DFT results

Experiment gives Sn4Au (Ccce) a = 6.547, b = 11.757, c = 6.496 Å (X-ray diffraction, on the paper's own axes). Experiment gives unstrained Sn4Au (η, PtSn4 type, Aea2) a density of 9.2 g/cm³.
Task: estimate the r²SCAN result for η-Sn₄Au [No. 68] ([100] axis strained uniaxially by +1.5%).
Answer: cell parameter a 6.587 angstrom, unit-cell parameter b 11.93 angstrom, lattice constant c 6.519 angstrom, mass density 8.714 g/cm3, average nearest-neighbor distance 2.898 angstrom and minimum distance from Au to its nearest neighbors 2.898 angstrom

Task: estimate the r²SCAN result for GaSrB₂O₆ [No. 148] (biaxial ε∥ = +0.5%, (0001) plane).
Answer: cell parameter a 4.881 angstrom, lattice constant c 16.51 angstrom, mass density 4.020 g/cm3, average nearest-neighbor distance 1.546 angstrom, minimum distance from Ga to its nearest neighbors 1.976 angstrom and d_max from Ga to its first coordination shell 1.976 angstrom

Task: estimate the r²SCAN result for Sc2ZrZnC [P4/mmm].
Answer: cell parameter a 4.455 angstrom, lattice constant c 4.552 angstrom, mass density 4.751 g/cm3, average nearest-neighbor distance 2.422 angstrom and mean bond length at the Zn site for 12-fold coordination 3.173 angstrom

Q: What does r²SCAN give for CuIn2PSe2 [I-4m2] (at 2 GPa)?
A: The cell parameter a is 4.111 angstrom, the lattice constant c is 17.22 angstrom, the mass density is 5.500 g/cm3, the average nearest-neighbor distance is 2.464 angstrom, the minimum distance from P to its nearest neighbors is 2.526 angstrom and the d_max from P to its first coordination shell is 2.526 angstrom.

Task: estimate the r²SCAN result for half-Heusler CoZrAs.
Answer: cell parameter a 5.803 angstrom, mass density 7.649 g/cm3, average nearest-neighbor distance 2.513 angstrom, minimum distance from Zr to its nearest neighbors 2.513 angstrom and d_max from Zr to its first coordination shell 2.513 angstrom

Q: What does r²SCAN give for PbSnSr₂Si [No. 6] (biaxial ε∥ = -1.2%, (010) plane)?
A: The cell parameter a is 4.124 angstrom, the unit-cell parameter b is 4.779 angstrom, the lattice constant c is 8.054 angstrom, the mass density is 5.723 g/cm3, the average nearest-neighbor distance is 2.951 angstrom and the minimum distance from Pb to its nearest neighbors is 2.678 angstrom.

Q: What does r²SCAN give for GaAgSTe [No. 24]?
A: The cell parameter a is 5.863 angstrom, the unit-cell parameter b is 6.286 angstrom, the lattice constant c is 11.16 angstrom, the mass density is 5.444 g/cm3 and the average nearest-neighbor distance is 2.463 angstrom.

Q: What does r²SCAN give for 2H-Si₀.₅Ge₀.₅ (biaxial ε∥ = -1.2%, (0001) plane)?
A: The cell parameter a is 3.857 angstrom, the lattice constant c is 6.473 angstrom, the mass density is 4.012 g/cm3, the average nearest-neighbor distance is 2.376 angstrom, the minimum distance from Ge to its nearest neighbors is 2.376 angstrom and the d_max from Ge to its first coordination shell is 2.408 angstrom.

Task: estimate the r²SCAN result for Ga₂CuTi [No. 12].
Answer: cell parameter a 5.511 angstrom, unit-cell parameter b 5.510 angstrom, lattice constant c 3.755 angstrom, mass density 7.307 g/cm3, average nearest-neighbor distance 2.705 angstrom and mean bond length at the Cu site for 12-fold coordination 2.722 angstrom

Task: estimate the r²SCAN result for In₇P₂As₂Sb₃ [No. 160].
Answer: cell parameter a 4.415 angstrom, lattice constant c 75.86 angstrom, mass density 5.372 g/cm3 and average nearest-neighbor distance 2.657 angstrom

Q: What does HSE give for SnMg₃SrN₄ [No. 8] (biaxial ε∥ = +1.5%, (001) plane)?
A: The cell parameter a is 12.25 angstrom, the unit-cell parameter b is 3.495 angstrom, the lattice constant c is 8.538 angstrom, the mass density is 4.337 g/cm3, the average nearest-neighbor distance is 2.127 angstrom and the minimum distance from Sr to its nearest neighbors is 2.741 angstrom.

When unstrained Al (Fm-3m) is measured, a = 4.05 Å (298 K, 99.996% purity). When unstrained Al (fcc, Fm-3m) is measured, the density is 2.71 g/cm³ (293 K).
Task: estimate the r²SCAN result for fcc Al ([111] axis strained uniaxially by -1.2%).
Answer: cell parameter a 3.988 angstrom, mass density 2.826 g/cm3, average nearest-neighbor distance 2.805 angstrom, minimum distance from Al to its nearest neighbors 2.805 angstrom, d_max from Al to its first coordination shell 2.835 angstrom and strain averaged over the two transverse directions 0.371 %

Task: estimate the r²SCAN result for ordered AlP₀.₆As₀.₄ [No. 160].
Answer: cell parameter a 3.926 angstrom, lattice constant c 48.09 angstrom, mass density 2.930 g/cm3, average nearest-neighbor distance 2.386 angstrom, minimum distance from As to its nearest neighbors 2.426 angstrom and d_max from As to its first coordination shell 2.454 angstrom

In the lab, VRu2Ga (Fm-3m) shows a = 5.989 Å.
Task: estimate the r²SCAN result for VRu2Ga [Fm-3m].
Answer: cell parameter a 5.980 angstrom, mass density 10.03 g/cm3 and average nearest-neighbor distance 2.589 angstrom

When Pt8Ti (I4/mmm) is measured, a = 8.312, c = 3.897 Å (diffraction).
Q: What does r²SCAN give for Pt₈Ti [No. 139]?
A: The cell parameter a is 8.350 angstrom, the lattice constant c is 3.912 angstrom, the mass density is 19.59 g/cm3 and the average nearest-neighbor distance is 2.726 angstrom.

When Al2Ca2O5 (Ima2) is measured, the density is 3.481 g/cm³ (X-ray density).
Q: What does HSE give for Al₂Ca₂O₅ [No. 69]?
A: The cell parameter a is 7.447 angstrom, the unit-cell parameter b is 7.643 angstrom, the lattice constant c is 14.40 angstrom, the mass density is 3.470 g/cm3, the average nearest-neighbor distance is 1.907 angstrom and the mean bond length at the Al site for 4-fold coordination is 1.834 angstrom.

Task: estimate the r²SCAN result for PbSr₂O₄ [No. 11] (at 4 GPa).
Answer: cell parameter a 6.194 angstrom, unit-cell parameter b 5.973 angstrom, lattice constant c 6.905 angstrom, mass density 6.143 g/cm3, average nearest-neighbor distance 2.151 angstrom and mean bond length between the Pb site and its 4 nearest neighbours 2.055 angstrom

Q: What does GGA-PBEsol give for ordered Ga₀.₅Al₀.₅N [No. 156] (at 3 GPa)?
A: The cell parameter a is 3.131 angstrom, the lattice constant c is 5.070 angstrom, the mass density is 4.812 g/cm3, the average nearest-neighbor distance is 1.899 angstrom, the minimum distance from Al to its nearest neighbors is 1.889 angstrom and the d_max from Al to its first coordination shell is 1.896 angstrom.

Q: What does r²SCAN give for SnCdCuAgSe₄ [No. 82]?
A: The cell parameter a is 5.862 angstrom, the lattice constant c is 12.21 angstrom, the mass density is 5.688 g/cm3, the average nearest-neighbor distance is 2.504 angstrom and the mean bond length at the Se site for 4-fold coordination is 2.576 angstrom.

Task: estimate the HSE result for Zn₂Ge₂P₃Sb [No. 5] ([010] axis strained uniaxially by -1.2%).
Answer: cell parameter a 12.41 angstrom, unit-cell parameter b 5.552 angstrom, lattice constant c 5.683 angstrom, mass density 4.649 g/cm3, average nearest-neighbor distance 2.382 angstrom and minimum distance from Sb to its nearest neighbors 2.584 angstrom

Task: estimate the HSE result for Cd₃BeTe₄ [No. 121].
Answer: cell parameter a 6.331 angstrom, lattice constant c 12.58 angstrom, mass density 5.644 g/cm3, average nearest-neighbor distance 2.605 angstrom and mean bond length at the Cd site for 4-fold coordination 2.836 angstrom

Task: estimate the r²SCAN result for Ga₂InN₂As [No. 44] (biaxial ε∥ = -0.75%, (001) plane).
Answer: cell parameter a 3.461 angstrom, unit-cell parameter b 3.602 angstrom, lattice constant c 15.29 angstrom, mass density 6.227 g/cm3, average nearest-neighbor distance 2.098 angstrom and minimum distance from As to its nearest neighbors 2.361 angstrom

Q: What does r²SCAN give for ordered NbW₀.₅Mo₀.₅ [No. 35]?
A: The cell parameter a is 3.215 angstrom, the unit-cell parameter b is 4.569 angstrom, the lattice constant c is 9.131 angstrom, the mass density is 11.53 g/cm3 and the average nearest-neighbor distance is 2.738 angstrom.

Q: What does r²SCAN give for ordered In₂S₀.₅Se₀.₅ [No. 12]?
A: The cell parameter a is 13.10 angstrom, the unit-cell parameter b is 4.083 angstrom, the lattice constant c is 7.069 angstrom, the mass density is 5.947 g/cm3, the average nearest-neighbor distance is 2.863 angstrom and the conventional unit cell angle β is 122.6 degrees.

Task: estimate the r²SCAN result for AlGeP [Cm].
Answer: cell parameter a 6.774 angstrom, unit-cell parameter b 3.916 angstrom, lattice constant c 9.932 angstrom, mass density 3.381 g/cm3, average nearest-neighbor distance 2.379 angstrom and mean bond length at the Ge site for 4-fold coordination 2.422 angstrom

Task: estimate the r²SCAN result for Al₄GaAs₄Sb [No. 119].
Answer: cell parameter a 4.086 angstrom, lattice constant c 28.86 angstrom, mass density 4.129 g/cm3 and average nearest-neighbor distance 2.487 angstrom

Q: What does r²SCAN give for ordered Si₀.₂₅Ge₀.₇₅ [No. 160]?
A: The cell parameter a is 3.966 angstrom, the lattice constant c is 38.85 angstrom, the mass density is 4.630 g/cm3, the average nearest-neighbor distance is 2.418 angstrom, the minimum distance from Ge to its nearest neighbors is 2.398 angstrom and the d_max from Ge to its first coordination shell is 2.459 angstrom.

Measurements on InCuS2 (P-4m2) find a = 3.932, c = 5.498 Å (single crystal, single-crystal X-ray diffraction). Measurements on InCuS2 (roquesite, chalcopyrite type, I-42d) find a density of 4.74 g/cm³ (from X-ray cell).
Task: estimate the HSE result for CuAu-type InCuS₂.
Answer: cell parameter a 3.949 angstrom, lattice constant c 5.523 angstrom, mass density 4.676 g/cm3, average nearest-neighbor distance 2.377 angstrom, minimum distance from In to its nearest neighbors 2.479 angstrom and d_max from In to its first coordination shell 2.479 angstrom

Q: What does r²SCAN give for BiScO₃ [No. 12]?
A: The cell parameter a is 11.04 angstrom, the unit-cell parameter b is 3.972 angstrom, the lattice constant c is 6.573 angstrom, the mass density is 7.013 g/cm3, the average nearest-neighbor distance is 2.097 angstrom and the conventional unit cell angle β is 97.07 degrees.

Q: What does r2SCAN+D3(BJ) give for GaAlS3 [Cmc21]?
A: The cell parameter a is 3.594 angstrom, the unit-cell parameter b is 18.47 angstrom, the lattice constant c is 5.864 angstrom, the mass density is 3.291 g/cm3, the average nearest-neighbor distance is 2.275 angstrom and the mean bond length at the S site for 3-fold coordination is 2.355 angstrom.

Task: estimate the r2SCAN+D3(BJ) result for Hf₄N₄At₃Br [No. 42].
Answer: cell parameter a 7.403 angstrom, unit-cell parameter b 8.192 angstrom, lattice constant c 19.18 angstrom, mass density 8.450 g/cm3 and average nearest-neighbor distance 2.404 angstrom

Task: estimate the r²SCAN result for NiRh₅ [No. 123] ([001] axis strained uniaxially by -1%).
Answer: cell parameter a 2.688 angstrom, lattice constant c 10.93 angstrom, mass density 12.05 g/cm3, average nearest-neighbor distance 2.610 angstrom, minimum distance from Ni to its nearest neighbors 2.544 angstrom and d_max from Ni to its first coordination shell 2.688 angstrom